Formula, Space group, Case, Method, Remark, Result, lab value
orthorhombic Al4 Ge1 O10 Ti1, "Amm2, orthorhombic", "point defect Se_O (next to 2 Al and 1 Ti), 1 in every 30 substituted", DFT-HSE06, -, calculated widest gap near the Fermi level 3.401 eV; calculated gap between filled and empty levels 3.401 eV, -
rhombohedral Cd2 Mg2 Se3 Te1, "R3m, rhombohedral", "point defect Br_Te, 1 in every 4 substituted", DFT-HSE06, -, calculated widest gap near the Fermi level 1.695 eV; calculated gap between filled and empty levels 0.000 eV, -
orthorhombic In1 N4 P1 Zn2, "Pmn21, orthorhombic", -, SOGGA, -, calculated widest gap near the Fermi level 1.421 eV; calculated gap between filled and empty levels 1.421 eV, -
alpha-Ge3N4, -, "point defect Zn_Ge (site 1 of 2), 1 in every 12 substituted", DFT-HSE06, -, calculated widest gap near the Fermi level 1.930 eV; calculated gap between filled and empty levels 1.176 eV; net spin moment of the cell 2 μB; largest spin moment on one atom 0.671 μB, -
zinc-blende CdS, F-43m, "Cr substituting for Cd, 1 in 16", DFT (LDA), -, calculated widest gap near the Fermi level 0.538 eV; calculated gap between filled and empty levels 0.000 eV, "undoped CdS (sphalerite, F-43m): band gap 2.42 eV (298 K)"
rhombohedral Br6 Cs1 Na1 Pb2, "R3, rhombohedral", -, DFT-HSE06, -, calculated widest gap near the Fermi level 3.247 eV; calculated gap between filled and empty levels 3.247 eV, -
MnPt3O8, -, "neutral Pt vacancy in a sheet, 36-atom cell", DFT-PBEsol, not the ground state, calculated widest gap near the Fermi level 0.226 eV; calculated gap between filled and empty levels 0.081 eV, -
ferroelectric LiNbO3, "R3c, rhombohedral", "point defect Au_Li, 1 in every 8 substituted", DFT-HSE06, -, calculated widest gap near the Fermi level 3.647 eV; calculated gap between filled and empty levels 3.647 eV, "undoped LiNbO3 (trigonal, R3c): band gap 4.0 eV"
CaGd2O4, Fd-3m, -, DFT-HSE06, -, calculated widest gap near the Fermi level 5.157 eV; calculated gap between filled and empty levels 5.157 eV; largest spin moment on one atom 6.931 μB, -
zinc-blende ZnSe, F-43m, "Ge substituting for Se, 1 in 16", DFT-r2SCAN, -, calculated widest gap near the Fermi level 0.989 eV; calculated gap between filled and empty levels 0.000 eV, "undoped ZnSe (sphalerite, F-43m): band gap 2.58 eV (at Γ)"
monoclinic La3 N1 Te3, "C2/m, monoclinic", "point defect O_N, 1 in every 4 substituted", DFT-HSE06, -, calculated widest gap near the Fermi level 1.788 eV; calculated gap between filled and empty levels 0.000 eV, -
rhombohedral perovskite KNbO3, -, "point defect Se_Nb, 1 in every 9 substituted", N12, -, calculated widest gap near the Fermi level 2.137 eV; calculated gap between filled and empty levels 0.404 eV, -
2H-ScCuO2, P63/mmc, "V substituting for Sc, 1 in 8", DFT-HSE06, doubtful, calculated widest gap near the Fermi level 2.835 eV, undoped ScCuO2 (phase not stated): optical gap 3.3 eV
monoclinic O4 Sn3, "P21/c, monoclinic", -, HISS, -, calculated widest gap near the Fermi level 2.743 eV; calculated gap between filled and empty levels 2.743 eV, "O4 Sn3 (P21/c): band gap 2.46 eV (powder, nanostructure, UV-vis diffuse reflectance)"
tetragonal Cl6 Mn1 Na1 Tl2, "I4/m, tetragonal", "point defect Sr_Na, 1 in every 5 substituted", DFT-HSE06, -, calculated widest gap near the Fermi level 2.170 eV; calculated gap between filled and empty levels 0.000 eV; net spin moment of the cell 21 μB; largest spin moment on one atom 4.072 μB, -
Rb2Sb2SSe3, P1, "K at the Rb position (next to 1 S and 5 Se), 1 in 8", DFT-HSE06, -, calculated widest gap near the Fermi level 2.198 eV; calculated gap between filled and empty levels 2.198 eV, -
monoclinic Al4 As3 P1, "Pm, monoclinic", "point defect As_i^0, 32-atom supercell", DD-r2SCANH, "doubtful: a hybrid seldom loses a moment, so this one has probably kept a false state from its start", calculated widest gap near the Fermi level 1.392 eV; calculated gap between filled and empty levels 0.000 eV; net spin moment of the cell 0.000 μB; largest spin moment on one atom 0.000 μB, -
rhombohedral O6 Sc2 Zn3, "R3m, rhombohedral", "point defect In_Zn (site 1 of 3), 1 in every 9 substituted", MGGAC, -, calculated widest gap near the Fermi level 2.270 eV; calculated gap between filled and empty levels 0.000 eV, -
anatase TiO2, -, "point defect Pt_Ti, 1 in every 10 substituted", optB88-vdW, -, calculated widest gap near the Fermi level 1.664 eV; calculated gap between filled and empty levels 1.664 eV, "undoped TiO2 (anatase, I41/amd): band gap 3.2 eV"
rhombohedral Cd3 In2 O6, "R3m, rhombohedral", "point defect P_O (site 3 of 6), P doping level: 5.56%", r2SCAN+D3(BJ), -, calculated widest gap near the Fermi level 0.229 eV; calculated gap between filled and empty levels 0.229 eV, -
rhombohedral Al2 Se6 Zn3, "R3, rhombohedral", "point defect I_Se (site 1 of 4), 1 in every 24 substituted", DFT-HSE06, -, calculated widest gap near the Fermi level 2.826 eV; calculated gap between filled and empty levels 0.000 eV, -
triclinic Cd6 Hg1 Te7, "P1, triclinic", -, r2SCAN+D4, -, calculated widest gap near the Fermi level 0.917 eV; calculated gap between filled and empty levels 0.917 eV, -
alpha-Sb2Te3, -, "point defect Ga_Sb, 1 in every 14 substituted", MGGAC, -, calculated widest gap near the Fermi level 0.368 eV; calculated gap between filled and empty levels 0.368 eV, undoped Sb2Te3 (R-3m): band gap 0.28 eV
Li2ClBr, P-4m2, -, WC, -, calculated widest gap near the Fermi level 5.093 eV; calculated gap between filled and empty levels 5.093 eV, -
periclase (MgO), -, -, DFT-HSE06, -, calculated widest gap near the Fermi level 6.519 eV; calculated gap between filled and empty levels 6.519 eV, band gap 7.8 eV (direct)
monoclinic S1 Se1 Zn2, "Cm, monoclinic", "point defect Va_Se^0 (site 1 of 4), 32-atom supercell", DFT-PBEsol, doubtful: it relaxed to a cell whose proportions differ from the given one's by over 8%, calculated widest gap near the Fermi level 1.655 eV; calculated gap between filled and empty levels 1.655 eV, -
orthorhombic BaSi2, "Pnma, orthorhombic", "point defect Na_Si (site 2 of 3), 1 in every 16 substituted", DFT-r2SCAN, doubtful, calculated widest gap near the Fermi level 0.248 eV, "undoped BaSi2 (orthorhombic BaSi2 type, Pnma): band gap 1.3 eV (300 K, indirect)"
CsLaSTe, R3m, "Lu substituting for La, 1 in 13", DFT-HSE06, -, calculated widest gap near the Fermi level 2.287 eV; calculated gap between filled and empty levels 2.287 eV, -
lithium niobite (LiNbO2), -, "point defect Sc_Nb, 1 in every 8 substituted", DD-PBE0, "doubtful: a hybrid seldom loses a moment, so this one has probably kept a false state from its start", calculated widest gap near the Fermi level 0.940 eV; calculated gap between filled and empty levels 0.000 eV; net spin moment of the cell 0.172 μB; largest spin moment on one atom 0.039 μB, -
K4AgAuP2, C2/m, -, TASK, -, calculated widest gap near the Fermi level 1.881 eV; calculated gap between filled and empty levels 1.881 eV, -
rhombohedral Ba1 Cl1 N1 Sr1, "R3m, rhombohedral", "point defect Va_Ba^0, 28-atom supercell", DD-r2SCANH, doubtful, calculated widest gap near the Fermi level 1.522 eV, -
rhombohedral Pt2 Rb1 S3, "R-3m, rhombohedral", "point defect Co_Pt (6-fold site), 1 in every 8 substituted", DFT-HSE06, -, calculated widest gap near the Fermi level 1.791 eV; calculated gap between filled and empty levels 0.000 eV, -